First-principles data

We ran DFT (PBEsol) on ordered Ba0.25Sr0.75 (Fm-3m) and found that its density of states within about 0.4 eV of the Fermi energy is 1.368 states/eV per atom, its GH is 6.50 GPa, its E_VRH is 16.48 GPa, its highest phonon frequency at q = 0 for the cell used in the calculation is 100.2 1/cm, its alloy formation energy referenced to the Im-3m phases of barium and strontium is 4.921 meV per atom and its Poisson's ratio from the Hill-averaged bulk and shear moduli is 0.267.
We ran DFT (PBE) on the Ir-Rh-Al compound Ir3RhAl4 (Im-3m) (remark: doubtful) and found that its density of states within about 0.4 eV of the Fermi energy is 0.276 states/eV per atom.
We ran DFT (PBE) on Ta (Im-3m) and found that its density of states within about 0.4 eV of the Fermi energy is 1.324 states/eV per atom.
We ran PW91 on the V-W compound V3W (Fm-3m) and found that its density of states within about 0.4 eV of the Fermi energy is 1.310 states/eV per atom and its alloy formation energy referenced to the Im-3m phases of vanadium and tungsten is -44.11 meV per atom.
When B1 HfN is calculated with RPBE, the density of states within about 0.4 eV of the Fermi energy is 0.291 states/eV per atom.
We ran DFT (PBE) on the Ag-Rh compound AgRh3 (Pm-3m) (remark: doubtful) and found that its density of states within about 0.4 eV of the Fermi energy is 1.674 states/eV per atom.
When Pt3Cd (Pm-3m) is calculated with DFT (PBEsol), the density of states within about 0.4 eV of the Fermi energy is 0.808 states/eV per atom.
We ran DFT (LDA) on the K-Ba compound K3Ba (Fm-3m) and found that its density of states within about 0.4 eV of the Fermi energy is 1.153 states/eV per atom and its alloy formation energy referenced to the Im-3m phases of potassium and barium is 132.5 meV per atom.
We ran DFT (PBE) on Sm-type Li and found that its density of states within about 0.4 eV of the Fermi energy is 0.472 states/eV per atom, its Drude ħω_p (rms average over x, y and z) is 6.508 eV, its ab-plane unscreened plasma frequency is 6.428 eV, its c-axis Drude plasma frequency is 6.666 eV, its mean ρ0 × λ over crystal directions is 9.626 10⁻¹⁶ Ω m² and its ρ0λ within the basal plane is 9.745 10⁻¹⁶ Ω m². In experiments on Li (Im-3m), the plasma energy is 6.4 eV (Drude fit to optical data) and the plasma energy is 6.4 eV (by fitting optical data).
When the Li-Cu compound LiCu3 (Pm-3m) is calculated with DFT (PBE), the density of states within about 0.4 eV of the Fermi energy is 0.279 states/eV per atom.
When CaGa2 (P63/mmc) is calculated with r2SCAN+SOC, the density of states within about 0.4 eV of the Fermi energy is 0.117 states/eV per atom.
When Cd (Fm-3m) is calculated with DFT (PBEsol) (remark: doubtful), the density of states within about 0.4 eV of the Fermi energy is 0.370 states/eV per atom.
We ran DFT (PBEsol) on fcc Ir (Fm-3m) and found that its density of states within about 0.4 eV of the Fermi energy is 0.942 states/eV per atom, its GH is 243.1 GPa, its E_VRH is 604.2 GPa, its single-crystal elastic constant C11 is 649.2 GPa, its single-crystal elastic constant C12 is 262.5 GPa and its single-crystal elastic constant C44 is 283.4 GPa. In the lab, it shows a shear modulus of 210 GPa (fcc, 293 K), a Young's modulus of 530 GPa (fcc, approximate), a C11 of 580 GPa (single crystal, 300 K), a C12 of 242 GPa (fcc, 298 K) and a C44 of 256 GPa (fcc, 298 K).
When ε-HfH2 (I4/mmm) is calculated with WC, the density of states within about 0.4 eV of the Fermi energy is 0.184 states/eV per atom.
We ran DFT (PBE) on purple plague (Al2Au) (Fm-3m) and found that its density of states within about 0.4 eV of the Fermi energy is 0.310 states/eV per atom.
We ran r2SCAN+D4 on the Li-Ag compound LiAg3 (Pm-3m) and found that its density of states within about 0.4 eV of the Fermi energy is 0.306 states/eV per atom.
We ran DFT (LDA) on Na (P6_3/mmc) and found that its density of states within about 0.4 eV of the Fermi energy is 0.446 states/eV per atom.
We ran WC on bcc V and found that its density of states within about 0.4 eV of the Fermi energy is 1.572 states/eV per atom.
When the tantalum titanium carbide Ta3TiC4 (Pm-3m) is calculated with DFT (PBEsol), the density of states within about 0.4 eV of the Fermi energy is 0.301 states/eV per atom and the highest phonon frequency at q = 0 for the cell used in the calculation is 650.8 1/cm.
We ran RPBE on Cu (Fm-3m) and found that its density of states within about 0.4 eV of the Fermi energy is 0.317 states/eV per atom.
We ran DFT (PBEsol) on the hafnium tantalum carbide HfTaC2 (P4/mmm) (1 + 1 superlattice) and found that its density of states within about 0.4 eV of the Fermi energy is 0.262 states/eV per atom, its GH is 215.3 GPa, its E_VRH is 520.2 GPa, its Drude ħω_p (rms average over x, y and z) is 6.550 eV, its ab-plane unscreened plasma frequency is 6.409 eV and its c-axis Drude plasma frequency is 6.825 eV. Measurements on HfTaC2 (alloy, Fm-3m) find a Young's modulus of 559.3 GPa.
When the hafnium niobium carbide HfNb3C4 (Pm-3m) is calculated with DFT (PBE), the density of states within about 0.4 eV of the Fermi energy is 0.333 states/eV per atom.
We ran DFT (PBEsol) on the Be-Zn-Cu compound Be2ZnCu3 (P-3m1) and found that its density of states within about 0.4 eV of the Fermi energy is 0.237 states/eV per atom, its GH is 58.40 GPa, its E_VRH is 154.8 GPa, its highest phonon frequency at q = 0 for the cell used in the calculation is 417.9 1/cm, its mixing enthalpy with respect to Pm-3m BeCu and Pm-3m ZnCu is 47.70 meV per atom and its Poisson's ratio from the Hill-averaged bulk and shear moduli is 0.326.
We ran PW91 on rock-salt HfC (Fm-3m) and found that its density of states within about 0.4 eV of the Fermi energy is 0.147 states/eV per atom.
When Nb (Im-3m) is calculated with DFT (PBE) (remark: doubtful), the density of states within about 0.4 eV of the Fermi energy is 1.401 states/eV per atom.
We ran DFT (PBEsol) on the hafnium titanium boride Hf2TiB6 (R-3m) and found that its density of states within about 0.4 eV of the Fermi energy is 0.109 states/eV per atom, its GH is 255.3 GPa, its E_VRH is 579.1 GPa, its highest phonon frequency at q = 0 for the cell used in the calculation is 850.9 1/cm, its mixing enthalpy with respect to P6/mmm TiB2 and P6/mmm HfB2 is 23.62 meV per atom and its Poisson's ratio from the Hill-averaged bulk and shear moduli is 0.134.
When body-centered cubic Mo is calculated with DFT (PBEsol), the density of states within about 0.4 eV of the Fermi energy is 0.649 states/eV per atom, the GH is 125.4 GPa, the E_VRH is 327.4 GPa, the single-crystal elastic constant C11 is 493.7 GPa, the single-crystal elastic constant C12 is 174.7 GPa and the single-crystal elastic constant C44 is 106.6 GPa. When it is measured, the shear modulus is 116 GPa (bcc), the Young's modulus is 331 GPa (wire), the C11 is 463.7 GPa (bcc, 298 K), the C12 is 172.4 GPa (single crystal, 298 K, adiabatic) and the C44 is 109 GPa (single crystal, 293 K).
We ran revPBE on ordered Hf0.5Ti0.5N (P4/mmm) (1 + 1 superlattice) and found that its density of states within about 0.4 eV of the Fermi energy is 0.407 states/eV per atom.
We ran DFT (PBE) on TaNbC (P-3m1) (2 + 2 superlattice) and found that its density of states within about 0.4 eV of the Fermi energy is 0.394 states/eV per atom.
When In4Sb3N (P-43m) is calculated with DFT (PBE) (remark: doubtful), the density of states within about 0.4 eV of the Fermi energy is 0.322 states/eV per atom.
When the hafnium niobium carbide Hf3NbC4 (Pm-3m) is calculated with DFT (PBEsol) (remark: doubtful), the density of states within about 0.4 eV of the Fermi energy is 0.217 states/eV per atom.
When In (Cmce) is calculated with SCAN, the density of states within about 0.4 eV of the Fermi energy is 0.257 states/eV per atom.